[WC] NaCl-type LuSe: volume = 22 A^3/atom; vs expt.: volume = 21.67 Å³/atom (diffraction)
[r²SCAN+D3(BJ)-ATM] NaCuSe (Cmcm), at 2 GPa: volume = 20 A^3/atom; vs expt.: NaCuSe (P4/nmm) at ambient pressure: volume = 19.11 Å³/atom (diffraction)
[LAK] β-NNb₂: volume = 14 A^3/atom
[PET-OMAD-S (machine-learned potential)] CdSSe₅Zn₅ (Cm, no. 8): volume = 23 A^3/atom
[r²SCAN-L] AlIn₂N₃ (P-3m1, no. 164): volume = 11 A^3/atom
[SCAN+rVV10] AlN₂Sc (R-3m, no. 166), -0.8% axial strain in the [11-20] direction: volume = 10 A^3/atom
[LDA] alpha-Co (P6₃/mmc, no. 194), +2% axial strain in the [1-100] direction: volume = 10 A^3/atom; vs expt.: unstrained Co (P63/mmc): volume = 11.08 Å³/atom (diffraction)
[PBEsol] CrNZr (P4/nmm, no. 129): volume = 12 A^3/atom